Computed values

With r2SCAN, we obtain for Sc2RhPt [P4/mmm] an interband imaginary permittivity ε″ at 3 eV of 4.9 and an interband imaginary permittivity ε″ at 5 eV of 14.

Calculations on ZrCo₄Sn₆ [I4̄2m, #121] with r2SCAN yield a n(Zr 4d) per atom summed over filled states of 3.0, a DOS-weighted average of E − EF over occupied Zr 4d states of -2.48 eV, a n(Co 3d) per atom summed over filled states of 8.1, a DOS-weighted average of E − EF over occupied Co 3d states of -1.87 eV, a n(Sn 5s) per atom summed over filled states of 1.4 and a DOS-weighted average of E − EF over occupied Sn 5s states of -8.03 eV.

Calculations on Hf₂Pd₂Ga₃ [C2/m, #12] with r2SCAN yield a n(Ga 4p) per atom summed over filled states of 2.4 and a DOS-weighted average of E − EF over occupied Ga 4p states of -3.80 eV.

Calculations on BaAu10Al2 [Fmmm] with r2SCAN yield an average Ba Bader charge of 1.40 e, an average Au Bader charge of -0.54 e and an average Al Bader charge of 2.01 e.

Calculations on BaZnBe2O4 [P-62c] with HSE06 yield a calculated band gap of 4.38 eV.

With r2SCAN+U, we obtain for FeV₃(PO₄)₆ [R3, #146] a net magnetization of 0.14 T.

With r2SCAN, we obtain for Y₄Cu₃Ga [R3̄m, #166] a DOS at EF of 0.63 per eV per atom.

With r2SCAN, we obtain for HfMoGa₆ [P4/mmm, #123] a net magnetization of 0.026 T and an electron spin polarisation at εF of 30 %.

Calculations on YSc [Pmma, #51] with r2SCAN yield a modulus of elasticity in shear of 30.0 GPa, a Young's modulus of 74.3 GPa, a lateral contraction ratio ν of 0.24, a theoretical density of 3.80 g/cm^3, a K of 47.4 GPa and a universal anisotropy of 0.06.

With r2SCAN, we obtain for MgPdCu [Cm] a ΔEf of -0.40 eV/atom.

With r2SCAN+rVV10, we obtain for In₄S₃ [Pnnm, #58] an incompressibility of 36 GPa.

With r2SCAN, we obtain for AuIn₆Sn₂ [P6̄2m, #189] a n(Sn 5s) per atom summed over filled states of 1.4, a DOS-weighted average of E − EF over occupied Sn 5s states of -7.00 eV, a n(Sn 5p) per atom summed over filled states of 2.5 and a DOS-weighted average of E − EF over occupied Sn 5p states of -3.11 eV.

Calculations on Nb2FeRh9 [P4/mmm] with r2SCAN yield a nearest-neighbour bond length d(Fe–Rh) of 2.69 Å, a shortest Rh–Rh bond length of 2.69 Å and a nearest-neighbour bond length d(Nb–Rh) of 2.70 Å.

Calculations on TiMo6 [R-3m] with r2SCAN yield an interband imaginary permittivity ε″ at 0.5 eV of 92, an interband imaginary permittivity ε″ at 0.75 eV of 53, an interband imaginary permittivity ε″ at 1 eV of 46, an interband imaginary permittivity ε″ at 1.25 eV of 47, an interband imaginary permittivity ε″ at 1.5 eV of 42 and an interband imaginary permittivity ε″ at 2 eV of 30.

Calculations on BaPdPtGa [R3m] with r2SCAN yield an interband imaginary permittivity ε″ at 3 eV of 8.0 and an interband imaginary permittivity ε″ at 5 eV of 4.7.

Calculations on Cu₂SbF₈ [C2/m, #12] with r2SCAN yield a calculated band gap of 0.00 eV.

Calculations on Ni₂Te₃Se [C2/m, #12] with r2SCAN+rVV10 yield a bulk resistivity times mean free path along the axis where the product is largest of 17.5 ×10⁻¹⁶ Ω m².

Calculations on C₂₂H₁₇N [C2, #5] with HSE06 yield a calculated minimum direct band gap of 3.61 eV and a calculated E_gap with SO coupling of 3.60 eV.

Experiment gives BaTiS3 (hexagonal room-temperature phase, P63cm) a band gap of 0.3 eV (300 K, scanning tunnelling spectroscopy). Calculations on barium titanium sulfide [P2₁/m, #11] with HSE06 yield a calculated band gap of 1.82 eV.

With r2SCAN, we obtain for Zr4C2Te [R-3m] a spin contribution to the total magnetic moment with SOC of 0.39 μB per formula unit.

With r2SCAN+rVV10, we obtain for C₁₁H₁₀F₂O₂ [P1̄, #2] a stiffness coefficient c44 of 4.2 GPa, a stiffness coefficient c55 of 10.1 GPa, a stiffness coefficient c66 of 6.7 GPa, a stiffness coefficient c14 of -2.2 GPa, a stiffness coefficient c15 of 3.4 GPa and a stiffness coefficient c16 of -3.2 GPa.

Calculations on Mg5CuAu4 [P4/mmm] with r2SCAN yield a calculated band gap of 0.00 eV.

With r2SCAN, we obtain for Sc₂MoFe₃ [P6₃/mmc, #194] an interband imaginary permittivity ε″ at 3 eV of 18 and an interband imaginary permittivity ε″ at 5 eV of 8.1.

Calculations on Zr₆ZnSb₂ [P6̄2m, #189] with r2SCAN yield a modulus of elasticity in shear of 65.5 GPa, a Young's modulus of 165 GPa, a lateral contraction ratio ν of 0.26, a theoretical density of 7.20 g/cm^3, a K of 115 GPa and a universal anisotropy of 0.15.